Calculated properties

Task: estimate the PBE result for NiCuAl (P3m1).
Answer: DOS near EF (about ±0.2 eV) 0.549 states/eV per atom, avg. Fermi velocity vF 4.819 10⁵ m/s, Hill-averaged shear modulus GH 51.92 GPa, E_Hill 137.8 GPa, elastic tensor component C11 203.1 GPa and elastic tensor component C12 94.83 GPa

Q: What does PET-OMat-S+D3(BJ) (machine-learned potential) give for W₃MoSe₄TeS₃ (Pm)?
A: The Hill-averaged shear modulus GH is 37.56 GPa, the E_Hill is 92.41 GPa, the ω_max(Γ) of the simulation cell is 406.3 1/cm, the enthalpy of mixing ΔH_mix from the Pm end members W₃MoSe₄Te₄ and W₃MoSe₄S₄ is 4.168 meV atom⁻¹ and the νH is 0.230.

Task: estimate the LDA result for an atomically thin sheet of MnZnPCl (R3m) (1 layer) (remark: not the ground state; doubtful: it includes the strain energy of another functional's geometry).
Answer: formation energy per atom -0.09 eV atom⁻¹

Q: What does PBE give for GaAl₅AsP₅ (Cm)?
A: The calculated density is 3.575 g/cc, the average nearest-neighbor distance is 2.528 Å, the a-axis lattice constant is 13.31 Å, the lattice constant b is 3.618 Å, the cell parameter along the c axis is 8.658 Å and the conventional unit cell angle β is 104.5 deg.

Q: What does r2SCAN+rVV10 give for WTeSe (Pm)?
A: The mean bond length at the Te site for 3-fold coordination is 2.715 Å.

Task: estimate the PBE result for neutral V_Pt in K₂PtC₂ (P-3m1) (30-atom cell, from the pure elements) (remark: doubtful: it includes the strain energy of another functional's geometry).
Answer: energy of formation 2.01 eV

Task: estimate the PBEsol result for Co_Ru in half-Heusler TaRuSb (1 in 8) (remark: doubtful: the moment doesn't fit the electron count, so bands are partly filled on this k-mesh).
Answer: total magnetization of the cell 0.552 Bohr magnetons and largest atomic spin magnetic moment 0.106 Bohr magnetons

Q: What does PBE give for LiF (Fm-3m)?
A: The a-axis lattice constant is 4.068 Å.
When LiF (Fm-3m) is measured, a = 4.026 Å.

Task: estimate the PBE+D3 result for rock salt AlN.
Answer: mean atomic volume 8.3 Å³/atom
In the lab, AlN (P63mc) shows a volume of 10.43 Å³/atom (diffraction).

Q: What does PBE give for a (0 1 0)-oriented surface of ordered MgSe₀.₂₅Te₀.₇₅ (Cm) (11.3 Å film)?
A: The VBM depth below vacuum is 5.84 eV.

Task: estimate the MEAM (force field) result for a (11-20)-oriented surface of alpha-Ti (8.8 Å film).
Answer: specific surface energy 2.55 J/m^2
When Ti (P63/mmc) is measured, the mean surface energy is 1.7 J/m².

Task: estimate the HSE06 result for a (0 0 1)-oriented surface of cubic ScN (6.8 Å film).
Answer: calculated minimum direct energy gap 1.171 eV
Experiment gives bulk ScN (rock-salt, Fm-3m) a smallest direct gap of 2.1 eV.